| compound | symmetry | method | remark | result | expt. |
|---|---|---|---|---|---|
| SnP2S6 | R3 | r²SCAN0 | - | calculated min. direct gap 3.42 eV | - |
| alpha-quartz-type GaAsO4 | P3_121 | LAK | - | E_f -1.7 eV/atom | formation enthalpy -240.6 kcal/mol (298 K) |
| ThOS | P4/nmm | optB88-vdW | - | V/N 18 A^3/atom | volume 17.62 Å³/atom (100 K, diffraction) |
| B20 MnSi | - | SCAN | - | calculated band gap 0.0 eV | band gap 0 eV (a metal, no gap) |
| Hf2SnC MAX phase | - | HSEsol | - | stiffness matrix element C33 269 GPa; stiffness matrix element C44 110 GPa; stiffness matrix element C66 101 GPa | - |
| LiCrGe2O6 pyroxene | - | vdW-DF3-opt2 | - | E_f -2.0 eV/atom | - |
| alpha-NiS | - | LAK | in its own antiferromagnetic order | magnetic moment 0.0 μB/atom | - |
| D8m Cr5Si3 | - | AM05 | - | lattice constant a 8.976 angstrom; lattice parameter c 4.522 angstrom | a = 9.188, c = 4.65 Å (T1 tetragonal) |